- CdB₂ZrO₆ (R3̄, No. 148): DFT (PBE) cell length a 4.946 Å, c-axis lattice parameter 15.95 Å, density ρ 4.737 g/cm³, mean nearest-neighbour distance 1.556 Å, distance from oxygen to the closest atom in its first coordination shell 1.386 Å, maximum distance from O to its first-shell neighbors 1.386 Å
- TiReSe4 (P-6m2), at 1.5 GPa: PBE+D3(BJ) cell length a 3.371 Å, c-axis lattice parameter 12.00 Å, density ρ 7.735 g/cm³, mean nearest-neighbour distance 2.526 Å, distance from rhenium to the closest atom in its first coordination shell 2.518 Å, maximum distance from Re to its first-shell neighbors 2.518 Å
- Al₅PAs₄ (R3m, No. 160), (0001) in-plane biaxial strain of +0.5%: DFT (PBEsol) cell length a 4.007 Å, c-axis lattice parameter 48.69 Å, density ρ 3.425 g/cm³, mean nearest-neighbour distance 2.436 Å, distance from arsenic to the closest atom in its first coordination shell 2.456 Å, maximum distance from As to its first-shell neighbors 2.460 Å
- CrVAsP (P3m1), at 1.5 GPa: DFT (PBEsol) cell length a 3.094 Å, c-axis lattice parameter 6.316 Å, density ρ 6.624 g/cm³, mean nearest-neighbour distance 2.344 Å, Cr-site bond length averaged over the 6 nearest neighbours 2.361 Å
- alpha-Bi2SeO5 (Aem2): PBE+D3(BJ) cell length a 11.37 Å, lattice parameter b 16.41 Å, c-axis lattice parameter 5.523 Å, density ρ 7.439 g/cm³, mean nearest-neighbour distance 1.959 Å, distance from selenium to the closest atom in its first coordination shell 1.717 Å [experimental value: a = 11.425, b = 16.244, c = 5.487 Å (293 K, diffraction, on the paper's own axes)]
- mercury zinc chloride (HgZnCl₄), two-dimensional structure: DFT (PBE) cell length a 3.781 Å, lattice parameter b 6.579 Å, mean nearest-neighbour distance 2.521 Å, thickness d from the bottommost to the topmost atom 2.894 Å
- ZrTi₃Ge₄Si₄ (C2, No. 5): DFT (r2SCAN) cell length a 8.539 Å, lattice parameter b 4.994 Å, c-axis lattice parameter 8.758 Å, density ρ 5.670 g/cm³, mean nearest-neighbour distance 2.581 Å, angle between the a and c axes of the conventional cell 90.06 °
- Co₆PdNi intermetallic (Pm, No. 6), (001) in-plane biaxial strain of -1.5%: DFT (PBEsol) cell length a 4.268 Å, lattice parameter b 2.463 Å, c-axis lattice parameter 8.303 Å, density ρ 10.01 g/cm³, mean nearest-neighbour distance 2.430 Å, distance from cobalt to the closest atom in its first coordination shell 2.408 Å